{"compound": "CrSi2 (chromium disilicide)", "space_group": "Fddd, no. 70", "expt.": "CrSi2 (P6222): Debye temperature 793 K (single crystal, from elastic constants, from the single-crystal elastic constants of Nakamura)", "method": "GAM", "Debye temperature from elastic constants [K]": 912.2}
{"compound": "La2YScO6", "space_group": "R3, no. 146", "method": "r2SCAN+D3(BJ)", "average high-frequency dielectric constant": 4.239, "isotropically averaged refractive index n(λ → ∞)": 2.059, "optical birefringence (extraordinary minus ordinary)": -0.048}
{"compound": "BaCa2PSb", "space_group": "P4mm", "method": "vdW-DF3-opt2", "mean atomic volume [A^3/atom]": 37}
{"compound": "YNiCuZn", "space_group": "R3m", "method": "r2SCAN", "mean atomic volume [A^3/atom]": 17}
{"compound": "B5N4P", "space_group": "I-4", "method": "PET-MAD-S 1.6+D3(BJ) (machine-learned potential)", "remark": "without LO-TO splitting", "highest-frequency Γ mode without LO–TO splitting [1/cm]": 1101}
{"compound": "MgScPt", "space_group": "I4mm, no. 107", "system": "on the lattice of MgScNi", "method": "optPBE-vdW", "lowest ω_opt(Γ) (< 0 if imaginary) [1/cm]": 168.0}
{"compound": "AlHfTaO6", "space_group": "P4_2nm, no. 102", "method": "r2SCAN+D3(BJ)-ATM", "me* [m₀]": 1.08}
{"compound": "GaBP2", "space_group": "R3m, no. 160", "method": "MACE-MPA-0 (machine-learned potential)", "formation energy [eV atom⁻¹]": -0.1}
{"compound": "K3AuSeS", "space_group": "R3c", "method": "PET-OMAD-S (machine-learned potential)", "bulk modulus B [GPa]": 19}
{"compound": "CdHg4Se5", "space_group": "I-4", "method": "r2SCAN", "formation energy [eV atom⁻¹]": -0.4}
{"compound": "AlBNP", "space_group": "Pmc2_1, no. 26", "system": "+2% biaxial strain in the (001) plane", "method": "r2SCAN", "cell parameter a [angstrom]": 3.288, "lattice constant b [angstrom]": 5.828, "unit-cell parameter c [angstrom]": 4.959, "volumetric mass density [g/cm^3]": 2.893, "mean NN distance [angstrom]": 1.791, "minimum first-shell distance around P [angstrom]": 2.060}
{"compound": "CsKNa2C4", "space_group": "Pmm2, no. 25", "method": "LDA", "me* [m₀]": 0.96}
{"compound": "Ti6Al3C2N", "space_group": "Cm, no. 8", "method": "BLYP", "electronic DOS in a window of about ±0.4 eV centered on the Fermi energy [states/eV per atom]": 0.467}
{"compound": "TiPtS2Se2", "space_group": "P3m1, no. 156", "system": "-1% uniaxial strain along [1-100]", "method": "TM", "remark": "doubtful: the gap is so narrow that the bands may be crossed or inverted", "theoretical energy band gap [eV]": 0.1}
{"compound": "In6AlAs7", "space_group": "R3m, no. 160", "method": "r2SCAN", "formation energy [eV atom⁻¹]": -0.4}
{"compound": "Sc3AuGa2AlGe2", "space_group": "Amm2", "method": "r2SCAN", "electronic DOS in a window of about ±0.2 eV centered on the Fermi energy [states/eV per atom]": 0.419}
{"compound": "InGe", "space_group": "Fd-3m", "method": "r2SCAN", "mean atomic volume [A^3/atom]": 23}
{"compound": "Fr2RbH3", "space_group": "I4/mmm", "system": "-2% biaxial strain in the (100) plane", "method": "PBEsol", "energy difference ΔE with respect to the unstrained lattice [meV per atom]": 1.759, "half-trace of the in-plane stress tensor (compression negative) [GPa]": -0.486}
{"compound": "Ca3PBr3", "space_group": "Pm-3m, no. 221", "method": "r2SCAN", "volumetric mass density [g/cm^3]": 3.206, "mean NN distance [angstrom]": 2.936, "cell parameter a [angstrom]": 5.872, "avg. NN distance at the P site (6 neighbors) [angstrom]": 2.936}
{"compound": "Zn3SSe2", "space_group": "Imm2, no. 44", "method": "r2SCAN", "remark": "without LO-TO splitting", "highest-frequency Γ mode without LO–TO splitting [1/cm]": 306}
{"compound": "BaPbZnO2Br2", "space_group": "Cm, no. 8", "method": "HSE06", "theoretical energy band gap [eV]": 3.9}
{"compound": "MnNiGa", "space_group": "P6_3/mmc, no. 194", "method": "PBEsol", "net spin moment [Bohr magnetons per atom]": 1.1}
{"compound": "KSnFI2", "space_group": "P2_1/m, no. 11", "system": "+3% biaxial strain in the (001) plane", "method": "SevenNet-l3i5+D3(BJ) (machine-learned potential)", "remark": "doubtful: it relaxed to a cell whose proportions differ from the given one's by over 8%", "lowest ω_opt(Γ) (< 0 if imaginary) [1/cm]": 33.31}
{"compound": "Pb2Sn2SeTe3", "space_group": "R3m, no. 160", "system": "-1% biaxial strain in the (0001) plane", "method": "r2SCAN+SOC", "mean atomic volume [A^3/atom]": 32}
{"compound": "Sr2MnO3", "space_group": "Immm, no. 71", "system": "-1% uniaxial strain along [010]", "method": "rigid-ion Morse (force field)", "remark": "doubtful: it relaxed to a cell whose proportions differ from the given one's by over 8%", "mean atomic volume [A^3/atom]": 16}
{"compound": "PtPd6Au", "space_group": "Fm-3m, no. 225", "method": "WC", "formation energy [eV atom⁻¹]": 0.0}
{"compound": "Pd5Sn7", "space_group": "I4mm, no. 107", "method": "r2SCAN", "theoretical energy band gap [eV]": 0.0}
{"compound": "La3ZnCd2", "space_group": "P4/mmm, no. 123", "system": "on the lattice of La3ZnIn2", "method": "LDA", "electronic DOS in a window of about ±0.2 eV centered on the Fermi energy [states/eV per atom]": 1.011}
{"compound": "scheelite scandium orthovanadate", "system": "+1.5% biaxial strain in the (001) plane", "method": "PBEsol", "lowest ω_opt(Γ) (< 0 if imaginary) [1/cm]": 174.6, "average high-frequency dielectric constant": 6.143, "isotropically averaged refractive index n(λ → ∞)": 2.479, "optical birefringence (extraordinary minus ordinary)": -0.167}
{"compound": "Sr2SI2", "space_group": "P-3m1, no. 164", "method": "PET-OMAD-S+D3(BJ) (machine-learned potential)", "Voigt–Reuss–Hill shear modulus [GPa]": 12.96, "Hill-averaged Young's modulus [GPa]": 33.01, "elastic stiffness constant C11 [GPa]": 46.45, "elastic stiffness constant C12 [GPa]": 15.31, "elastic stiffness constant C13 [GPa]": 14.61, "elastic stiffness constant C33 [GPa]": 37.72}
{"compound": "zircon-type lutetium(III) phosphate", "space_group": "I4_1/amd, no. 141", "system": "+1.5% uniaxial strain along [001]", "expt.": "unstrained LuPO4 (I41/amd): thermal conductivity 11.97 W/(m K) (polycrystal, 98% dense, 293 K, from thermal diffusivity and specific heat)", "method": "r2SCAN", "lowest ω_opt(Γ) (< 0 if imaginary) [1/cm]": 123.9, "mean phonon thermal conductivity κph at a temperature of 300 K [W/(m K)]": 13.13, "lattice thermal conductivity perpendicular to the c axis at 300 K [W/(m K)]": 12.41, "lattice thermal conductivity in the c direction at 300 K [W/(m K)]": 14.57, "average lattice thermal conductivity of the isotopically pure crystal at 300 K [W/(m K)]": 13.15}
{"compound": "HfSc3Co2", "space_group": "Fmm2, no. 42", "method": "HSE06", "remark": "without LO-TO splitting", "highest-frequency Γ mode without LO–TO splitting [1/cm]": 248}